DFT results

## tetragonal HfBaN2 (space group P4/nmm)
SCAN results
calculated bandgap energy: 1.6 eV
lab value: band gap 2.17 eV (polycrystal, optical absorption edge)

## Zn3SSe2 (space group I-4m2), +0.8% biaxial strain in the (001) plane
DFT-HSE06 results
calculated bandgap energy: 2.7 eV

## orthorhombic ZnMgNaRbAs2 (space group Pmm2)
mBJ results
calculated bandgap energy: 1.6 eV

## orthorhombic AlZnNO (space group Pmc2_1)
DFT-r2SCAN results
calculated bandgap energy: 2.5 eV

## tetragonal Au2BeBr4 (space group I-42m)
PBEsol+D3(BJ) results
calculated bandgap energy: 0.9 eV

## triclinic ordered CaAs0.25P2.75 (space group P1), biaxial ε_∥ = -2%, (100) plane
GW (G0W0 from PBE) results
calculated bandgap energy: 1.8 eV

## hexagonal CdSnSeTe (space group P6_3mc)
M06-SX results
calculated bandgap energy: 0.9 eV

## orthorhombic LaBr2Cl (space group Cmcm)
GW (G0W0 from HSE06) results
calculated bandgap energy: 5.8 eV

## rhombohedral InKC2O6 (space group R-3), biaxial ε_∥ = +0.8%, (0001) plane
GW (G0W0 from HSE06) results
calculated bandgap energy: 7.0 eV

## rhombohedral BeMg3S2Se2 (space group R3m)
evGW0@r2SCAN results
calculated bandgap energy: 4.4 eV

## monoclinic Cu3PtRh2 (space group Pm)
DFT-HSE06 results
calculated bandgap energy: 0.0 eV

## orthorhombic ZnPSe (space group Pmn2_1), constrained to the CoPSe lattice
DFT (LDA) results
calculated bandgap energy: 0.0 eV

## orthorhombic Ba3BrCl5 (space group Amm2)
DD-RSH-CAM results
calculated bandgap energy: 7.3 eV

## trigonal ThNa2As2 (space group P-3m1), biaxial ε_∥ = -1.2%, (11-20) plane
r2SCAN+SOC results
calculated bandgap energy: 1.5 eV

## cubic titanium phosphide (space group Fm-3m)
HISS results
calculated bandgap energy: 0.0 eV

## monoclinic NbSe3S8 (space group C2)
HSE06+D3(BJ) results
calculated bandgap energy: 0.0 eV

## tetragonal SnHg3SeTe3 (space group P4/mmm), constrained to the Pb3SnSeTe3 lattice
DFT (LDA) results
calculated bandgap energy: 0.0 eV

## tetragonal ZnRuTi2 (space group P4/mmm), +1% axial strain in the [001] direction
DFT-HSE06 results
calculated bandgap energy: 0.0 eV

## tetragonal ordered Ta0.2Nb0.8 (space group I4/mmm)
DFT-PBEsol results
calculated bandgap energy: 0.0 eV

## AgAlSe2 (space group P3m1), -0.5% biaxial strain in the (0001) plane
DFT-HSE06 results
calculated bandgap energy: 1.9 eV
lab value: unstrained AgAlSe2 (I-42d): band gap 2.55 eV

## CaLu2AlO (space group P4/mmm)
DFT-PBEsol results
calculated bandgap energy: 0.0 eV

## rhombohedral MgGeS2 (space group R-3m)
DFT-HSE06 results
calculated bandgap energy: 1.5 eV

## monoclinic ZnSr2O2Br2 (space group C2/m), +1% (100) biaxial strain, out-of-plane dimension fixed
DFT-PBEsol results
calculated bandgap energy: 3.6 eV

## HfZn3 (space group P4/mmm)
vdW-DF3-opt2 results
calculated bandgap energy: 0.0 eV